{"compound": "orthorhombic Mn2Cu2BeP2", "space_group": "No. 63", "method": "r2SCAN+rVV10", "net magnetization [μB/atom]": 0.00}
{"compound": "monoclinic Li3MgNbO5", "space_group": "No. 8", "method": "r2SCAN+U", "cell volume per atom [Å^3/atom]": 9.3}
{"compound": "monoclinic Ba2CoO4", "space_group": "No. 12", "method": "DFT (r2SCAN)", "net magnetization [μB/atom]": 0.00}
{"compound": "Ba2TaO3N", "space_group": "Immm", "method": "DFT (r2SCAN)", "density ρ [g cm⁻³]": 7.57, "formation energy with respect to competing phases [meV/atom]": 42, "cohesive energy Ec [eV atom⁻¹]": 6.33}
{"compound": "triclinic ReNCl2F3", "space_group": "No. 2", "method": "DFT (r2SCAN)", "net magnetization [μB/atom]": 0.00}
{"compound": "trigonal ordered MnBr1.5Cl0.5", "space_group": "No. 164", "method": "DFT-PBE", "heat of formation [eV atom⁻¹]": -0.83}
{"compound": "cubic UON", "space_group": "No. 216", "method": "DFT (r2SCAN)", "largest local moment [Bohr magnetons]": 0.98, "magnetization [T]": 0.31, "min(E_non-FM) − EFM [meV per magnetic atom]": 32}
{"compound": "orthorhombic ScMgPt", "space_group": "No. 70", "method": "DFT-PBE", "net magnetization [μB/atom]": 0.00}
{"compound": "orthorhombic MgBe2Se3", "space_group": "No. 36", "method": "DD-r2SCANH with spin-orbit coupling", "difference between the lowest direct and fundamental band gaps (E_dir − Eg) in DD-r2SCANH [eV]": 0.00}
{"compound": "tetragonal KMnCl2F2", "space_group": "No. 123", "method": "r2SCAN+U", "largest local moment [Bohr magnetons]": 3.55, "magnetization [T]": 0.38, "spin polarization ratio at the Fermi energy (absolute value) [%]": 100, "min(E_non-FM) − EFM [meV per magnetic atom]": 10}
{"compound": "Cr4SiS8", "space_group": "F-43m", "method": "DFT-PBE", "density ρ [g cm⁻³]": 3.95, "cohesive energy Ec [eV atom⁻¹]": 4.18}
{"compound": "monoclinic CoWO4·H2O", "space_group": "No. 15", "method": "r2SCAN+U", "largest local moment [Bohr magnetons]": 2.59, "magnetization [T]": 0.00, "min(E_non-FM) − EFM [meV per magnetic atom]": -6}
{"compound": "tetragonal Li2VF6", "space_group": "No. 136", "method": "r2SCAN+U", "remark": "the magnetic order is undecided", "largest local moment [Bohr magnetons]": 0.78, "magnetization [T]": 0.13, "min(E_non-FM) − EFM [meV per magnetic atom]": 0.0}
{"compound": "NiGaSiH", "space_group": "I4/mmm", "method": "DFT (r2SCAN)", "heat of formation [eV atom⁻¹]": 0.02}
{"compound": "orthorhombic RbCoO2", "space_group": "No. 19", "method": "r2SCAN+U", "density ρ [g cm⁻³]": 4.48, "formation energy with respect to competing phases [meV/atom]": -11, "experiment": "RbCoO2 (orthorhombic, Pbca): density = 4.46 g/cm³ (powder, directly measured, not X-ray density)"}
{"compound": "K2AgNbS4", "space_group": "I-4", "method": "r2SCAN+rVV10", "net magnetization [μB/atom]": 0.00}
{"compound": "RbAuAs2", "space_group": "Cmce", "method": "r2SCAN+rVV10", "calculated VBM–CBM gap [eV]": 0.05}
{"compound": "V2O3", "space_group": "C2/c", "method": "r2SCAN+U", "heat of formation [eV atom⁻¹]": -2.52, "experiment": "V2O3 (R-3c): formation enthalpy = -296 kcal/mol (298 K)"}
{"compound": "orthorhombic silver(II) fluoride", "space_group": "No. 64", "method": "DFT (r2SCAN)", "cell volume per atom [Å^3/atom]": 14.0, "experiment": "AgF2 (Pbca): volume = 13.80 Å³/atom (diffraction)"}
{"compound": "orthorhombic LaCrS3", "space_group": "No. 62", "method": "DFT (r2SCAN)", "heat of formation [eV atom⁻¹]": -1.77}
{"compound": "Al3CrO6", "space_group": "R3", "method": "DFT (r2SCAN)", "cell volume per atom [Å^3/atom]": 8.8}
{"compound": "rhombohedral KInS2", "space_group": "No. 166", "method": "hybrid DFT (HSE06)", "calculated direct band gap [eV]": 3.11}
{"compound": "orthorhombic ThFe2CAs", "space_group": "No. 63", "method": "DFT (r2SCAN)", "density ρ [g cm⁻³]": 9.32, "formation energy with respect to competing phases [meV/atom]": 189, "cohesive energy Ec [eV atom⁻¹]": 5.60, "D(EF) [per eV per atom]": 0.53}
{"compound": "monoclinic AlCr3O6", "space_group": "No. 3", "system": "transition: Néel", "method": "r2SCAN+U fit to orders, mean field", "mean-field Néel temperature T_N from energy mapping [K]": 268}